[PBEsol] Ti2Fe4AlGa (space group P4/mmm), 1 + 1 superlattice: cell volume per atom = 12 A^3/atom
[SCAN+rVV10] Zr6FeSe2 (space group P-62m): cell volume per atom = 19 A^3/atom
[PET-MAD-S 1.6 (machine-learned potential)] BaAgS2 (space group #63): cell volume per atom = 27 A^3/atom
[WC] AISe (space group #166): cell volume per atom = 22 A^3/atom; vs measured: AgInSe2 (I-42d): volume = 27.00 Å³/atom (diffraction)